Simulation summary

DFT (PBEsol) run on γ-Ge2N4Si finished: lowest Γ-point phonon frequency excluding acoustic modes (imaginary reported as negative) = 142.9 1/cm, average ε∞ = 6.316, polarization-averaged long-wavelength refractive index = 2.513, birefringence (ne − no) = 0.000
SevenNet-0 (machine-learned potential) run on orthorhombic Ag2Br5In (space group Cmcm) (remark: doubtful: it relaxed to a cell whose proportions differ from the given one's by over 8%) finished: volume = 34.5 Å3/atom
DFT (r2SCAN) run on tetragonal In2O5Sr3Te (space group P4/mmm) finished: GH = 37.43 GPa, Young's modulus (Voigt–Reuss–Hill average) = 97.98 GPa, elastic stiffness c11 = 157.1 GPa, elastic stiffness c12 = 106.4 GPa, elastic stiffness c13 = 47.51 GPa
SevenNet-0 (machine-learned potential) run on trigonal BaCa2O8Si2Zn (space group P-3m1) (remark: without LO-TO splitting) finished: highest-frequency Γ mode without LO–TO splitting = 979 1/cm
DFT (r2SCAN) run on tetragonal Au4Hf (space group I4/m) finished: mass per unit volume = 18.01 g/cc, average nearest-neighbour interatomic distance = 2.856 angstrom, lattice parameter along the a axis = 6.650 angstrom, c-axis length = 4.030 angstrom, mean bond length between the Hf site and its 12 nearest neighbours = 2.917 angstrom
DFT (r2SCAN) run on SrSnTeO6 (space group P312) finished: formation energy = -2.01 eV per atom
PET-MAD-S 1.6 (machine-learned potential) run on monoclinic tin niobate (SnNb2O6) (space group C2/c), -2.4% strain applied along the [100] axis finished: energy difference ΔE with respect to the unstrained lattice = 2.956 meV atom⁻¹, longitudinal stress in uniaxial tension (+) or compression (−) = -3.022 GPa
DFT (r2SCAN) run on rhombohedral elemental tin (Sn) (space group R-3m) finished: volume = 27.2 Å3/atom [experiment: Sn (I41/amd): volume 27.05 Å³/atom (diffraction)]